First-principles data

Compound  Space group  System  measured  Theory  Remark  Result
Au3CuAg2  C2/m  +3% uniaxial strain along [010]  -  DFT-PBEsol  without LO-TO splitting  highest phonon wavenumber at q = 0 (without LO–TO splitting) 180 1/cm
AlSb  F-43m  at 2 GPa  AlSb (F-43m) at ambient pressure: volume = 28.86 Å³/atom (diffraction)  DFT-r2SCAN  -  V/N 28.6 Å^3/atom
Pt3Rh  Pm-3m  -  -  DFT-r2SCAN  -  mean density of states in a window of roughly ±0.2 eV centred on EF 1.743 states/eV per atom; ⟨vF⟩ 3.190 10⁵ m/s
Sb3Te2  R-3m  -  -  DFT (LDA)  -  computed band-gap energy 0.00 eV